* BaTlSe2 (I-42m): r2SCAN+rVV10 density 6.94 g/cm³, energy above competing phases 24 meV/atom, cohesive energy 3.85 eV/atom
* gadolinium hydroxide (Cmc21): r2SCAN+rVV10 magnetic moment 0.00 μB/atom [experiment: Gd(OH)3 (P63/m): saturation moment per atom = 0.9986 μB (powder, in a saturating field, 2 K, SQUID magnetisation)]
* VTiGeC (P63mc): r²SCAN bulk modulus 178 GPa
* RuMn2 (Pnma): r²SCAN volume 13.8 Å³/atom
* V3GdTe6 (P-1): r2SCAN+rVV10 largest atomic moment 7.05 μB, magnetisation 0.53 T, size of the spin polarisation at Fermi level 83 %, lead of parallel spins over the best other order 7 meV per magnetic atom
* Be3(AsO4)2·2H2O (C2/c): an optimally tuned hybrid (PBE-based, with a spin-orbit correction) theoretical excess of the least direct gap over the band gap, by the optimally tuned hybrid 0.00 eV
* Cs3HoO3 (C2/m), permittivity: PBEsol: an optimally tuned hybrid with PBEsol's permittivity (remark: 4f levels left out) theoretical band gap 4.49 eV
* BeLiSb (P63mc): r2SCAN+rVV10 volume 16.8 Å³/atom [experiment: volume = 16.78 Å³/atom (diffraction)]
* RuAgF4 (P21/c): r²SCAN density 5.69 g/cm³, cohesive energy 3.75 eV/atom
* Mn2Cu2OTe2 (I4/mmm): the learned potential PET-OMATPES, at its own relaxed structure and not DFT's volume, as a learned potential alone relaxes it 18.52 Å³ per atom, formation energy, as a learned potential alone relaxes it -0.622 eV per atom, energy above rivals, as a learned potential alone relaxes it 165 meV per atom
* GaNi3 (Fm-3m): r²SCAN formation energy -0.22 eV/atom
* Pb3Sb4O13 (R3m): a Pourbaix diagram (r2SCAN, with tabulated energies of ions and oxides) largest share of its atoms other than O and H that dissolve or leave as gas from pH 5 to 9 and from 0.6 to 1 V 14 %, volume of the solids with oxygen that it turns into where it is least stable from pH 5 to 9 and from 0.6 to 1 V, over its own 0.9, largest driving force to decompose in water from pH 5 to 9 and from 0.6 to 1 V 0.03 eV per atom, log10 of its highest solubility in mol/kg from pH 5 to 9 and from 0.6 to 1 V 0.00